Simulation summary

BaScAgS2Se [Cmcm]
functional: PBEsol
hole eff. mass (directional harmonic avg.): 0.493 m_e
G_Hill: 17.05 GPa
isotropic Young's modulus in the Voigt–Reuss–Hill (VRH) scheme: 46.39 GPa
Hill-averaged Poisson ratio: 0.360
longitudinal wave velocity of the polycrystalline aggregate: 3.869 km s⁻¹

ZrIr2Pt [Cmmm]
functional: r²SCAN
a: 5.652 Å
unit-cell edge length b: 5.654 Å
lattice constant c: 3.921 Å
calculated density: 17.78 g/cm³
mean nearest-neighbor separation: 2.800 Å
average bond length from Zr to its 12 closest atoms: 2.809 Å

CsRbTeF6 [P3]
functional: PBEsol+D3(BJ)
mean electronic dielectric constant ε∞: 2.459
n_avg (long-wavelength limit, mean over directions): 1.568
extraordinary minus ordinary refractive index: -0.055

FeCu3C6N6 [P-31m]
functional: r²SCAN
cell volume per atom: 16 Å3/atom

YInO3 [Pnma], +3% biaxial strain in the (001) plane
functional: HSE06
cell volume per atom: 13 Å3/atom
measured: unstrained YInO3 (P63cm): volume 13.86 Å³/atom (diffraction)

CaCu2In [P4/mmm]
functional: r²SCAN
heat of formation: 0.0 eV per atom

SrAgZnGa [R3m]
functional: BEEF-vdW
cell volume per atom: 25 Å3/atom

hexagonal CrSi2
functional: BLYP
remark: without LO-TO splitting
highest-frequency Γ mode without LO–TO splitting: 423 cm^-1
measured: highest zone-centre phonon 456 cm⁻¹ (the highest Raman-active mode, at 295 K, by Raman spectroscopy, on a single crystal)